compound	space group	case	theory	remark	result	experimental value
rock-salt MgS	Fm-3m	-	DFT (r2SCAN)	-	computed lowest direct bandgap 4.64 eV	-
PbTi2O6	Pbcn	-	hybrid DFT (HSE06)	-	computed VBM–CBM gap 3.4 eV	-
Au3Zn	R-3m	-	DFT (r2SCAN)	-	average volume per atom 17 Å³/atom	Au3Zn (Cmce): volume 16.26 Å³/atom (diffraction)
Hg9Zn11Se16S4	I-4	-	r²SCAN+rVV10	-	average volume per atom 24 Å³/atom	-
stannite Ag2CdGeSe4 (001) surface	-	-	DFT (r2SCAN)	may be polar	surface energy γ 0.9 J/m^2	-
Hf3Cu2Ga	Fd-3m	nitrogen interstitial	DFT (r2SCAN)	in a cell of 24 atoms	Eb of one added N atom 4.72 eV; partial atomic volume of a single added N atom -0.1 Å3	-
NaInSeS	R3m	-	DFT (r2SCAN)	-	net spin moment 0.0 μ_B/atom	-
ZnGa2SnAs4	I-4	-	r²SCAN+rVV10	-	formation energy from the elements -0.3 eV/atom	-
Ru2Si	P-62m	-	DFT (r2SCAN)	-	rms Fermi velocity 2.21 10⁵ m/s; plasma frequency ωp along a 1.99 eV; plasma energy along the b direction 1.99 eV; c-axis plasma frequency 2.95 eV	-
CoGe	Pnma	ISPIN = 1	DFT (r2SCAN)	-	crystal density 8.52 g/cc; E_coh 4.35 eV/atom; density of states at the Fermi level 0.729 per eV per atom	CoGe (Ni3Sn4 type, C2/m): density 8.24 g/cm³ (pycnometric)
RbTlPdI4	Pmmm	-	vdW-DF-cx	-	crystal density 5.18 g/cc; ΔE vs. competing phases 35 meV per atom	-
BaPt3P2	C2/m	-	DFT (r2SCAN)	-	bulk elastic modulus 113 GPa	-